Crystal  Symmetry  Method  Atomic volume [Å³/atom]  experiment
NiC₆ON₂H₄Cl₂  P2/c  r²SCAN+rVV10  11.4  volume 11.98 Å³/atom (293 K, diffraction)
As₇In₂₄Te₂₄W  Cm  r²SCAN+rVV10  33.0  -
rock-salt LaP  Fm3̄m  r²SCAN  28.0  volume 27.34 Å³/atom (diffraction)
Pt₃Y₄  I4̄3d  r²SCAN  23.6  -